PBEsol predicts that GaScMgO4 (#74) has a static dielectric constant of 12.6.
HSE06 predicts that V3Ta4 (#191) has a calculated band gap Eg of 0.00 eV.
mBEEF predicts that Mo3TiSe2Te6 (#156) (+2% uniaxial strain along [1-100], other dimensions held) has a calculated band gap Eg of 0.00 eV.
PET-OMAD-S (machine-learned potential) predicts that scandium(III) phosphate (#14) has a lowest zone-centre optic mode frequency (negative when imaginary) of 43.44 cm⁻¹.
In the lab, Al0.5In0.5P (alloy, F-43m) shows a smallest direct gap of 2.69 eV (film, 5 K). HSE06 gives CuPt-ordered InAlP2 (R3m) (at 4 GPa) a calculated minimum direct energy gap of 2.720 eV.
OFR2 predicts that PtPdNi2Si2 (P4mm) (+0.8% uniaxial strain along [001]) has a V/N of 12.5 Å³ per atom.
LDA predicts that BiZnCsBr6 (#149) has a polycrystalline shear modulus in the Voigt-Reuss-Hill approximation of 4.96 GPa, a VRH Young's modulus of 13.57 GPa, an elastic stiffness constant C11 of 28.15 GPa, an elastic stiffness constant C12 of 16.67 GPa and an elastic stiffness constant C13 of 14.15 GPa.
HSE06 predicts that SnIn2CdO6 (#146) (-1.5% uniaxial strain along [1-100]) has a calculated band gap Eg of 2.59 eV.
HSE06 gives Au4Al3 (I4/mmm) a formation energy from the elements of -0.38 eV atom⁻¹.
r²SCAN predicts that Ta2Ba2O7 (#63) (at 20 GPa) has a calculated minimum direct energy gap of 2.712 eV.
HSE03+SOC predicts that ZnAsS (#31) has a calculated band gap Eg of 0.00 eV.
PBEsol predicts that AgGeSiAsP2 (#1) has a formation energy from the elements of -0.02 eV atom⁻¹.
HSE06 gives In2ScYN4 (#139) (at 16 GPa) an a of 4.568 Å, a cell length c of 9.100 Å, a D_calc of 7.337 g/cm³, a mean nearest-neighbor separation of 2.244 Å, a shortest bond length from In to its first coordination sphere of 2.275 Å and a d_max from In to its first coordination shell of 2.286 Å.
PBEsol gives ordered Cs0.75Rb0.25Cl (#65) a formation energy from the elements of -2.01 eV atom⁻¹.
mBEEF gives NbW2AlN4 (P3m1) an electronic density of states near the Fermi level (within about 0.2 eV) of 0.394 states/eV per atom.
SOGGA predicts that ordered ZnS0.75Se0.25 (#25) has a V/N of 19.8 Å³ per atom.
r2SCAN+D3(BJ) gives Sb2Se2Te (#166) (-3% uniaxial strain along [11-20], other dimensions held) a calculated minimum direct energy gap of 0.421 eV.
SevenNet-l3i5 (machine-learned potential) predicts that BiLaCs2S4 (#10) (remark: without LO-TO splitting) has a highest-frequency Γ mode without LO–TO splitting of 234 cm⁻¹.
r2SCAN+D3(BJ) gives trifluoroarsine (#33) (at 1.5 GPa) a lowest zone-centre optic mode frequency (negative when imaginary) of 19.22 cm⁻¹.
HSE06 gives MnPd5 (#65) a V/N of 15.0 Å³ per atom.
PBEsol gives La2Rh3Ge (R-3m) (on the lattice of Y2Rh3Ge) an intrinsic resistivity at 300 K of 24.6 μΩ cm.
PBEsol predicts that GaAl2YN4 (#6) has a bulk modulus of 164 GPa.
PBEsol gives ordered MnIn0.5Ga0.5 (#123) an a of 2.813 Å, a cell length c of 7.283 Å, a D_calc of 8.485 g/cm³ and a mean nearest-neighbor separation of 2.629 Å.
HSE06 predicts that RbAg2F3 (Immm) has a calculated band gap Eg of 2.05 eV.
revPBE0 predicts that InRuSc (#107) has a calculated band gap Eg of 1.40 eV.
In experiments on RuAl (Pm-3m), the volume is 13.39 Å³/atom (diffraction). revTPSS gives B2 RuAl (Pm-3m) a V/N of 13.2 Å³ per atom.
SevenNet-0 (machine-learned potential) predicts that NiLaAs (#109) has a V/N of 20.9 Å³ per atom.
PET-OMat-S (machine-learned potential) gives Li2CuNi5 (I4/mmm) a formation energy from the elements of 0.02 eV atom⁻¹.
SCAN gives SrAu2Cd (R-3m) an electronic density of states near the Fermi level (within about 0.2 eV) of 0.379 states/eV per atom and a mean magnitude of the group velocity on the Fermi surface of 8.697 10⁵ m/s.
r²SCAN predicts that CaZrHf2O7 (C2) (+2% biaxial strain in the (001) plane) has a lowest zone-centre optic mode frequency (negative when imaginary) of 61.41 cm⁻¹.
In the lab, MnRhSb (F-43m) shows a saturation moment per atom of 1.21 μB (C1_b half-Heusler). HSE06 predicts that MnRhSb (F-43m) has a net magnetization of 1.31 μB per atom.
PBEsol+DMFT gives TiAuGa (F-43m) a largest persistent d-electron local moment in the paramagnet of 0.013 Bohr magnetons and a largest instantaneous d-electron local moment of 1.627 Bohr magnetons.